First-principles data

At the Stillinger-Weber (force field) level, ordered Cd0.8Zn0.2S0.2Se0.8 (R3m, rhombohedral) shows a mean atomic volume of 26 Å³ per atom.

At the HISS level, a (100) slab of Cu2 Mn1 S4 Si1 (I-42m, tetragonal) (13.2 Å thin film) shows a conduction band minimum below the vacuum level of 6.1 eV.

According to DFT (r2SCAN), a Cu-on-Ti substitution (CuTi) in NiAs-type TiSe (substitution level 1/18) has an energy of substitution of 1.8 eV.

According to DFT (r2SCAN), Ge substituting for Pt in 1T-PtSe2 (P-3m1) (1 in 9) has a N(E) within ~0.4 eV of EF of 0.135 states/eV per atom.

According to HSEsol, a (010) slab of Ir1 Pt1 Si2 Zr2 (Pmn21, orthorhombic) (13.1 Å thin film) has a N(E) within ~0.2 eV of EF of 0.426 states/eV per atom.

According to DFT (r2SCAN), Pt1 S1 Si1 (Pca21, orthorhombic) has a hole eff. mass (directional harmonic avg.) of 0.405 m_0, a GH of 90.85 GPa, a VRH Young's modulus of 228.3 GPa, a Poisson's ratio νH in the Hill approximation of 0.256 and a longitudinal wave speed cL in a polycrystal of 5.662 km s⁻¹.

At the DFT (r2SCAN) level, a neutral Hf-on-Ga antisite defect (HfGa) in Ga2 Hf6 Zn1 (P-62m, hexagonal) (27-site supercell) shows a N(E) within ~0.4 eV of EF of 0.772 states/eV per atom.

According to hybrid DFT (HSE06), an In-on-Si substitution (InSi) in chalcopyrite MgSiAs2 (I-42d, tetragonal) (substitution level 1/16) has a computed largest spacing between adjacent energy levels near the Fermi level of 1.712 eV and a computed E_LUMO − E_HOMO of 0.000 eV. Experiment gives undoped MgSiAs2 (I-42d) an optical gap of 1.83 eV (at an unstated temperature).

According to OFR2, a (110) slab of Co1 Rh1 Ti1 Zn1 (F-43m, cubic) (6.2 Å thin film) (remark: doubtful: it includes the strain energy of another functional's geometry) has a specific surface energy of 2.3 J/m2.

According to DFT (PBEsol), a Pt-on-Pd substitution (PtPd) (next to 10 Cu and 2 Pd) in Cu7 Pd5 (C2/m, monoclinic) (6.67% Pt doping) has a N(E) within ~0.4 eV of EF of 0.570 states/eV per atom.

At the DFT (r2SCAN) level, a N-on-O substitution (NO) (5-fold site) in Cr1 Li1 O4 Rb1 (P63, hexagonal) (substitution level 1/24) (remark: doubtful) shows an energy of substitution of 5.1 eV.

According to PET-OMat-S (machine-learned potential), a neutral Nb vacancy in ZrNbMn4 (F-43m) (24-atom cell, from the pure elements) has a formation energy of 3.1 eV.

At the DFT (PBEsol) level, a (100) slab of Ba1 N2 Zr1 (P4/nmm, tetragonal) (8.3 Å thin film) shows a computed band-gap energy of 1.6 eV. In the lab, bulk Ba1 N2 Zr1 (P4/nmm) shows a band gap of 1.97 eV (polycrystal, optical absorption edge).

According to DFT (r2SCAN), Sr2AuCu (P21/m) has a N(E) within ~0.4 eV of EF of 0.514 states/eV per atom.

According to HISS, a (010) film of Fe2PVO7 (about 8 Å thick ({11-20} on the underlying hexagonal axes)) (remark: doubtful: this k-mesh is coarse for a metal) has a conduction band minimum below the vacuum level of 4.0 eV.

At the DFT (r2SCAN) level, Ag1 In1 La1 Mg1 (F-43m, cubic) shows a mean atomic volume of 25 Å³ per atom.

At the OFR2 level, a neutral N vacancy (next to 6 Hf) in MgHf3N4 (Pm-3m) (32-atom cell) shows a N(E) within ~0.4 eV of EF of 0.181 states/eV per atom.

At the r2SCAN+D3(BJ)-ATM level, a F-on-N substitution (FN) (site 1 of 3) in N5 Zr6 (C2/m, monoclinic) (substitution level 1/15) shows a N(E) within ~0.4 eV of EF of 0.360 states/eV per atom.

According to DFT (PBEsol), Al1 Co1 Pt2 (I4/mmm, tetragonal) has a N(E) within ~0.4 eV of EF of 0.722 states/eV per atom, a spin polarisation near the Fermi level of -57.44 % and a maximum local spin moment of 1.671 μ_B.

According to TM, Ga2 Mg2 Pt3 (R-3m, rhombohedral) has a N(E) within ~0.4 eV of EF of 0.245 states/eV per atom.

According to rev-vdW-DF2, a nanosheet of ordered GaSe0.5S0.5 (P-3m1, trigonal) (3 monolayers) (remark: doubtful) has a conduction band minimum below the vacuum level of 4.2 eV.

At the DFT (r2SCAN) level, H substituting for O in ferroelectric LiNbO3 (R3c) (1 in 24) shows a length of lattice vector a of 5.148 Å, a length of lattice vector c of 13.87 Å, an average of the 4 shortest interatomic distances from the doping site of 2.175 Å and a lattice volume change on a per-atom basis of 0.207 %.

According to DFT (r2SCAN), a neutral Ga-on-Co antisite defect (GaCo) in Co2 Ga3 (P-3m1, trigonal) (30-atom cell, Ga-rich growth conditions) has a formation energy of -0.4 eV.

At the DFT (r2SCAN) level, an In-on-Ga substitution (InGa) (8-fold site) in Ga2 La1 Sr1 (P-1, triclinic) (substitution level 1/16) shows a length of lattice vector a of 4.386 Å, a unit-cell parameter b of 6.366 Å, a length of lattice vector c of 9.129 Å, an average of the 2 shortest interatomic distances from the doping site of 2.804 Å and a lattice volume change on a per-atom basis of 1.099 %.